{"compound": "A-type yttrium oxide", "system": "biaxially strained by +2% in the (112̄0) plane", "method": "MACE-MPA-0 (machine-learned potential)", "volume [Å³ per atom]": 14.2, "experiment": "unstrained Y2O3 (Ia-3): volume 14.91 Å³/atom (diffraction)"}
{"compound": "ZrTaGe₂", "space_group": "Pmm2", "system": "at 2.5 GPa", "method": "MS2", "volume [Å³ per atom]": 17.4}
{"compound": "Al₆P₅N", "space_group": "P31m", "system": "biaxially strained by +1.2% in the (0001) plane", "method": "GFN1-xTB (tight binding)", "volume [Å³ per atom]": 20.2}
{"compound": "Sr₂HfSnO₆", "space_group": "P4/mmm", "method": "SevenNet-0 (machine-learned potential)", "volume [Å³ per atom]": 14.1}
{"compound": "silicon pyrophosphate", "space_group": "P6₃/m", "method": "PET-OMAD-S (machine-learned potential)", "volume [Å³ per atom]": 11.8, "experiment": "SiP2O7 (P21/c): volume 11.01 Å³/atom (diffraction)"}
{"compound": "Cs2TlSbBr6", "space_group": "Fm-3m", "method": "PBE", "volume [Å³ per atom]": 42.8}
{"compound": "TiNbSi4", "space_group": "F222", "system": "-0.8% uniaxial strain along [100]", "method": "PBE", "volume [Å³ per atom]": 14.4}
{"compound": "Pd4C", "space_group": "Pm-3m", "method": "PET-OMat-S (machine-learned potential)", "volume [Å³ per atom]": 14.0}